Simulation summary

PbMg₂O₄ (lead magnesium oxide) in Pbam, no. 55; HSE; computed energy band gap 2.6 eV
TiMo₂C₃ (titanium molybdenum carbide) in P6₃/mmc, no. 194; r²SCAN; computed energy band gap 0.0 eV
Ir₂Pt₃P₁₀ (iridium platinum phosphide) in P2₁/c, no. 14; r²SCAN; computed energy band gap 1.1 eV
ε-indium sulfide; evGW0; computed energy band gap 1.6 eV; vs measured: In2S3 (β, I41/amd): band gap 2.0 eV
Tl2Pd2O5 in P42/mmc; HSE; computed energy band gap 0.0 eV
wurtzite cadmium selenide in P6₃mc, no. 186; HSE; computed energy band gap 1.5 eV; vs measured: band gap 1.8 eV (0 K)
ordered Sn₀.₅Si₀.₅ in F4̄3m, no. 216; HSE; computed energy band gap 1.1 eV
GeSiSe4 in I-4; r²SCAN; computed energy band gap 1.9 eV
Cs-Au-Tl-In compound Cs₈AuTl₆In₅ in C2/c, no. 15; HSE; computed energy band gap 0.8 eV
ordered In₀.₂Al₀.₈Sb in I4̄, no. 82; DD-r2SCANH with spin-orbit coupling; computed energy band gap 1.6 eV
Y5Si3B in P63/mcm; r²SCAN; computed energy band gap 0.0 eV
Ba-Pt-Au compound Ba₂Pt₂Au in Cmce, no. 64; r²SCAN; computed energy band gap 0.0 eV
ordered Sn₀.₂₅Ge₀.₇₅O₂ in Cmmm, no. 65; HSE; computed energy band gap 3.4 eV
germanium disulfide (GeS₂) in P4̄m2, no. 115; r2SCAN+rVV10; computed energy band gap 1.5 eV; vs measured: GeS2 (amorphous, glass): optical gap 3.2 eV (approximate)
Cu₂Pt₄SiB₂S₁₀ in P222₁, no. 17; r²SCAN; computed energy band gap 0.7 eV
lanthanum tantalate (LaTaO₄) in P2₁/c, no. 14; HSE; computed energy band gap 5.0 eV
IrSnP (iridium tin phosphide) in Pmn2₁, no. 31; HSE; computed energy band gap 0.3 eV
ordered Mg₀.₂Zn₀.₈O in P3m1, no. 156; HSE; computed energy band gap 2.7 eV; vs measured: Mg0.2Zn0.8O (wurtzite, P63mc): band gap 3.58 eV (film, 300 K, UV-Vis transmittance and reflectance)
Rb₃CuO₂F₂ in Pmma, no. 51; HSE; computed energy band gap 3.1 eV
ScTi₄Ni₄CuGe₅ in Imm2, no. 44; HSE; computed energy band gap 0.4 eV
NbRu₃C (niobium ruthenium carbide) in Pm3̄m, no. 221; r²SCAN; computed energy band gap 0.0 eV
TlLa2NbMo2O12 in P4/nbm; r²SCAN; computed energy band gap 2.9 eV
rutile (titanium dioxide); DD-r2SCANH; computed energy band gap 3.5 eV; vs measured: band gap 3.0 eV (rutile)
dysprosium indate (DyInO₃) in R3̄, no. 148; HSE (remark: 4f levels left out); computed energy band gap 4.5 eV